First-principles data

Compound  System  Method  Calculated minimum direct band gap [eV]  observed
3R-MoSe<sub>2</sub>  2D sheet, 2 monolayers  LDA  1.406  bulk MoSe2 (P63/mmc): smallest direct gap = 1.54 eV (spectroscopic ellipsometry)